Calculated properties

Mg2Zn3Al2 (space group C2/m), (110) slab, 11.1 Å thick film / HSE12 / theoretical bandgap energy: 0.00 eV
CsKS2 (space group Imm2) / HSE / theoretical bandgap energy: 2.78 eV
MgHg3STe3 (space group Cm) / r²SCAN (remark: doubtful: the gap is so narrow that the bands may be crossed or inverted) / theoretical bandgap energy: 0.04 eV
TlAlPo2 (space group I4/mcm), (101) slab, 5.4 Å thick film / HSE12 / theoretical bandgap energy: 1.79 eV
LiTaIrAl (space group F-43m), (110) slab, 19.4 Å thick film / DFT-LDA / theoretical bandgap energy: 0.00 eV
Sr4Cd2BiSb3 (space group Cm) / HSE / theoretical bandgap energy: 1.01 eV
SrMg2As2 (space group P-3m1), (11-20) slab, 13.2 Å thick film / HSE / theoretical bandgap energy: 1.92 eV
Ni2Ag2In5Bi (space group P3m1) / HSE / theoretical bandgap energy: 0.00 eV
IrRh2Zn (space group I-4m2), (100) slab, 7.6 Å thick film / rev-vdW-DF2 / theoretical bandgap energy: 0.00 eV
MgZn3O4 (space group P21/m), (010) slab, 6.0 Å thick film / HSE / theoretical bandgap energy: 2.04 eV [lab value: MgZn3O4 (alloy, P63mc): band gap = 3.83 eV (film, optical absorption)]
Y3Sc3AsS5 (space group Cm) / vdW-DF2 / theoretical bandgap energy: 0.00 eV
AsP (space group R-3m), 2D form, layer count 1 / HSE06+D3(BJ) / theoretical bandgap energy: 2.55 eV [lab value: bulk P0.5As0.5 (alloy, Cmce): band gap = 0.26 eV (absorption edge from polarised infrared reflection)]